ordered Ge₀.₅Si₀.₅C [P-4m2] (under biaxial strain of -2.25% in the (001) plane, other dimensions fixed) was studied in HSE06@PBE, where its theoretical minimum direct energy gap equals 2.744 eV.
Within LDA, γ-N₄Si₃ ((001) biaxial strain, ε = +1.5%) is found to have a theoretical minimum direct energy gap of 3.123 eV. Measurements on unstrained N4Si3 (Fd-3m) find a band gap of 4.85 eV (powder, soft X-ray emission and absorption).